First-principles data

## SrPbSnTiO6 (No. 82)
PBEsol results
hole eff. mass (directional harmonic avg.): 1.299 mₑ

## B2 iron monoaluminide, +1.6% biaxial strain parallel to (001)
PBEsol results
DOS within ~0.2 eV of EF: 1.134 states/eV per atom
average vF: 2.981 10⁵ m/s
DOS spin polarization near EF: -75.77 %
largest on-site spin moment: 0.765 μ_B
experiment: unstrained FeAl (Pm-3m): ordered moment 0 μB (for Fe)

## CoCuAl3 (No. 156)
EAM (force field) results
volume: 15.7 Å^3/atom

## CrN (chromium nitride) (No. 187)
PBE results
DOS within ~0.2 eV of EF: 0.709 states/eV per atom
average vF: 3.293 10⁵ m/s